First-principles data

crystal	space group	case	experimental value	functional	remark	result
La2YAlO6	P-6m2	-	-	r2SCAN	-	formation energy -3.60 eV per atom
tetragonal BaO2	I4/mmm	biaxially strained by -1.6% in the (100) plane	-	PBE0@PBE	-	computed direct band gap 4.573 eV
NiSn3P4	I-42m	at p = 4 GPa	-	PBE	-	volume 22.3 A^3/atom
β-Ge3N4	-	biaxially strained by +2% in the (0001) plane	-	PET-OMAD-S (machine-learned potential)	-	strain energy Es 12.07 meV atom⁻¹; mean in-plane stress σ∥ (positive = tensile) 7.598 GPa
Au4GaSn	R3	-	-	r2SCAN	doubtful: it includes the strain energy of another functional's geometry	formation energy 0.01 eV per atom
NiAs-type MoN	-	-	MoN (P63mc): volume 10.01 Å³/atom (diffraction)	optB88-vdW	-	volume 10.1 A^3/atom
CsCl-type RuAl	-	biaxially strained by -2.4% in the (001) plane	-	PBE	-	frequency of the lowest Γ-point optical mode (negative values denote imaginary frequencies) 317.2 cm⁻¹
La2VMoN4	P-6m2	biaxially strained by +1% in the (0001) plane	-	PBEsol	-	perpendicular strain ε⊥ along the (0001) normal -0.763 %